Computed values

We ran r2SCAN+rVV10 on zinc blende magnesium telluride (temperature: 300) and found that its c-axis κ_lat at 300 K from first-principles Boltzmann transport (r²SCAN) is 15.29 W/m-K. When Cs2NaInSb2 (Ibam) (temperature: 300) is calculated with r2SCAN+rVV10, the c-axis κ_lat at 300 K from first-principles Boltzmann transport (r²SCAN) is 1.71 W/m-K. We ran r2SCAN+rVV10 on LuScBr4Cl2 (C2/m) (temperature: 300) and found that its c-axis κ_lat at 300 K from first-principles Boltzmann transport (r²SCAN) is 1.44 W/m-K. When Tl2In10Sn3Te19 (C2) (temperature: 300) is calculated with r2SCAN+rVV10, the c-axis κ_lat at 300 K from first-principles Boltzmann transport (r²SCAN) is 0.24 W/m-K. We ran r2SCAN+rVV10 on BeTe (F-43m) (temperature: 300) and found that its c-axis κ_lat at 300 K from first-principles Boltzmann transport (r²SCAN) is 83.42 W/m-K. We ran r2SCAN+rVV10 on cadmium diphosphide (I4122) (temperature: 300) and found that its c-axis κ_lat at 300 K from first-principles Boltzmann transport (r²SCAN) is 7.52 W/m-K. In the lab, CdP2 (P43212) shows a thermal conductivity of 15 W/(m K) (single crystal, 300 K). We ran r2SCAN+rVV10 on RbTiTaO5 (Pnma) (temperature: 300) and found that its c-axis κ_lat at 300 K from first-principles Boltzmann transport (r²SCAN) is 1.17 W/m-K. When NaAlSb4 (Pnma) (temperature: 300) is calculated with r2SCAN+rVV10, the c-axis κ_lat at 300 K from first-principles Boltzmann transport (r²SCAN) is 0.49 W/m-K.